| Formula | Space group | Case | Functional | Remark | V/N [Å^3/atom] | lab value |
|---|---|---|---|---|---|---|
| Al$_{3}$Ti$_{5}$ | #140 | - | PET-OMat-S (machine-learned potential) | - | 17 | - |
| ZrFe4Al8 | I4/mmm | at 5 GPa | DFT (PBEsol) | - | 13 | - |
| PdNi4Ag | F-43m | - | DFT (PBEsol) | - | 12 | - |
| BaSi7P10 | P1 | -0.8% biaxial strain in the (001) plane | hybrid DFT (HSE06) | - | 20 | - |
| CO$_{2}$ | #62 | - | r2SCAN+D3(BJ) | doubtful: two programs disagree under rVV10 | 14 | CO2 (Pa-3): volume = 14.82 Å³/atom (150 K, diffraction) |
| AgPd$_{5}$ | #12 | (001) in-plane biaxial strain of -2% | DFT (r2SCAN) | - | 15 | - |
| AlPbZnZr | #47 | - | DFT (PBEsol) | - | 19 | - |
| TaTlO$_{4}$ | #13 | - | DFT (PBEsol) | - | 13 | - |
| Sn$_{2}$CoRhBa | #129 | - | DFT (LDA) | - | 21 | - |
| In$_{2}$Sc$_{2}$P$_{3}$F$_{3}$ | #5 | +1.5% axial strain in the [010] direction | PET-MAD-S 1.6 (machine-learned potential) | - | 20 | - |
| IrCu$_{5}$ | #38 | - | DFT (PBEsol) | - | 12 | - |
| Zn$_{2}$Rh$_{4}$TiMg | #123 | P4/mmm configuration, 33% heteroatomic pairs | DFT (PBEsol) | - | 14 | - |
| C$_{2}$Cl$_{4}$N$_{3}$P | #63 | (010) in-plane biaxial strain of -1.5% | rVV10 | - | 19 | - |
| V2WSiGe5 | P1 | - | DFT (PBEsol) | - | 14 | - |
| Sr3Hf2Se7 | I4/mmm | - | hybrid DFT (HSE06) | - | 28 | - |
| InB$_{5}$N$_{3}$P$_{3}$ | #8 | - | DFT (r2SCAN) | - | 11 | - |
| Au$_{2}$TlKI$_{4}$ | #23 | - | PET-OMAD-S (machine-learned potential) | - | 37 | - |
| Cd$_{4}$Se$_{2}$STe | #8 | - | DFT (PBEsol) | doubtful: it relaxed to a cell whose proportions differ from the given one's by over 8% | 29 | - |
| ordered BaS$_{0.2}$Se$_{0.8}$ | #71 | - | DFT (r2SCAN) | - | 36 | - |
| Eu$_{2}$H$_{3}$Cl | #164 | - | DFT (r2SCAN) | - | 16 | - |
| HfReSe$_{4}$ | #65 | - | DFT (r2SCAN) | - | 24 | - |
| Au$_{2}$BeSiTe$_{4}$ | #121 | - | DFT (PBEsol) | - | 27 | - |
| Al$_{2}$VTi$_{3}$N$_{2}$ | #164 | - | DFT (r2SCAN) | - | 13 | - |
| GaMgSiN$_{3}$ | #9 | - | hybrid DFT (HSE06) | - | 11 | - |
| ZrSe$_{2}$O$_{6}$ | #164 | (0001) in-plane biaxial strain of -3% | HSE06+D3 | doubtful: it relaxed to a cell whose proportions differ from the given one's by over 8% | 17 | - |
| Al$_{2}$CuIr | #67 | 1.5 GPa | HSE12s+SOC | - | 13 | - |
| TiAg$_{4}$GeSe$_{2}$Te$_{4}$ | #8 | - | DFT (r2SCAN) | - | 29 | - |
| AgAlSeSO8 | C2/m | C2/m order with 0% unlike pairs | DFT (r2SCAN) | doubtful: it relaxed to a cell whose proportions differ from the given one's by over 8% | 12 | - |
| Ga2AlB2N5 | R3m | - | DFT (r2SCAN) | - | 9 | - |
| NbTaY$_{2}$Si$_{2}$ | #115 | - | PET-MAD-S 1.6 (machine-learned potential) | - | 21 | - |
| K2Li4SbAs | Pmm2 | +0.75% biaxial strain in the (001) plane | PBEsol+D3(BJ) | - | 23 | - |
| Mo$_{3}$Ta$_{4}$ | #160 | - | DFT (r2SCAN) | - | 17 | - |